r2SCAN+D3(BJ) predicts that Zn3InAlSe6 (R3) (+3% biaxial strain in the (0001) plane) has a calculated band gap of 1.63 eV.
DFT-PBEsol predicts that VMnCoNi (Pmmm, no. 47) (remark: doubtful) has an elastic Debye temperature of 570.4 K.
PET-OMat-S (machine-learned potential) gives Ti2CrCoPt2Al2 (Pmmm, no. 47) (uniaxial strain ε = +0.75% along [100]) a volume of 14.2 Å³ per atom.
HISS gives CaGaAsO (P63mc) an elastic constant C13 of 34.81 GPa, an elastic constant C33 of 105.4 GPa, an elastic constant C44 of 31.49 GPa, a Poisson's ratio (Hill average) of 0.257, a longitudinal speed of sound in a polycrystal of 5.342 km/s and a transverse speed of sound in a polycrystal of 3.055 km/s.
r2SCAN-L gives L12-ordered Cu3Ag a density of states within about 0.2 eV of the Fermi level of 0.311 states/eV per atom.
DFT-HSE06 gives CoPdCu4Zn6 (I4/mmm, no. 139) a density of states within about 0.4 eV of the Fermi level of 0.227 states/eV per atom.
sX-LDA predicts that ordered HgSe0.5Te0.5 (I-42m, no. 121) has a calculated band gap of 0.00 eV.
PET-OMat-S+D3(BJ) (machine-learned potential) predicts that C16H11BrO (P21/c, no. 14) (at p = 3 GPa) has a volume of 8.8 Å³ per atom. Experimentally, C16H11BrO (P21/c) at ambient pressure has a volume of 10.64 Å³/atom (153 K, diffraction).
B3LYP gives 4H-SiC (P63mc) (started as P63mc (form 2)) (remark: doubtful: it includes the strain energy of another functional's geometry) an energy relative to the R3m structure of 0.27 meV/atom.
DFT-r2SCAN predicts that Ti3MoCN (Amm2) (remark: doubtful: it includes the strain energy of another functional's geometry) has a formation energy of -0.98 eV per atom.
DFT-PBEsol predicts that Nb3Ti2Mo2 (R-3m, no. 166) has a density of states within about 0.2 eV of the Fermi level of 1.154 states/eV per atom, a shear modulus (Hill average) of 52.97 GPa, a Young's modulus (Hill average) of 144.8 GPa, an elastic constant C11 of 249.8 GPa, an elastic constant C12 of 151.7 GPa and an elastic constant C13 of 135.9 GPa.
PET-OMAD-S (machine-learned potential) predicts that Ga4Al3N4As3 (R3m, no. 160) has a volume of 15.4 Å³ per atom.
DFT-PBEsol predicts that Ru2PtAl4 (R-3m, no. 166) has a bulk modulus of 174 GPa.
rVV10 predicts that carbon disulphide (P42/mnm, no. 136) (at p = 4 GPa) has an elastic constant C11 of 31.30 GPa, an elastic constant C12 of 32.19 GPa, an elastic constant C13 of 23.76 GPa, an elastic constant C33 of 41.67 GPa and an elastic constant C44 of 9.88 GPa.
DFT-r2SCAN gives MgHg4S2Se3 (Imm2) a density of 6.804 g/cm³, a mean distance to the nearest neighbour of 2.595 Å, a lattice constant a of 4.287 Å, a lattice constant b of 4.288 Å, a lattice constant c of 29.95 Å and a mean distance from the Mg site to its 4 nearest neighbours of 2.570 Å.
DFT (LDA) predicts that CuGaO2 (Pna21) (-2.4% uniaxial strain along [001], other dimensions held) (remark: doubtful: the gap is so narrow that the bands may be crossed or inverted) has a calculated smallest direct gap of 0.121 eV. In the lab, unstrained CuGaO2 (Pna21) shows a band gap of 1.47 eV (powder, diffuse reflectance absorption edge).
DFT-HSE06 gives Lu4NO3 (Pm-3m, no. 221) a calculated band gap of 0.00 eV.
DFT-HSE06 predicts that Pb4SnS2Se3 (R-3m, no. 166) has a calculated smallest direct gap of 0.615 eV.
DFT-HSE06 predicts that Al5Sc3 (Cmmm, no. 65) (keeping the Mg5Sc3 lattice) has a calculated band gap of 0.00 eV.
DFT-HSE06 gives ordered W0.5Mo0.5N (P-6m2, no. 187) (keeping the NbMoN2 lattice) a calculated band gap of 0.00 eV.
DFT-PBEsol gives Mg2YIn3 (Cmmm, no. 65) a volume of 23.0 Å³ per atom.
optB86b-vdW gives TiFeNi2 (I4/mmm, no. 139) (keeping the TiFePt2 lattice) (remark: doubtful) a calculated band gap of 0.00 eV.
DFT-r2SCAN gives Cd5S2Se3 (I4/mmm) (-3.6% uniaxial strain along [001]) (remark: doubtful: the gap is so narrow that the bands may be crossed or inverted) a calculated smallest direct gap of 0.855 eV.
DFT-PBEsol gives silicon dioxide (P6322, no. 182) (under uniaxial strain of -2.4% in the [0001] direction, other dimensions fixed) a calculated band gap of 5.49 eV. Experiment gives unstrained SiO2 (amorphous, fused silica) a band gap of 9.0 eV (298 K).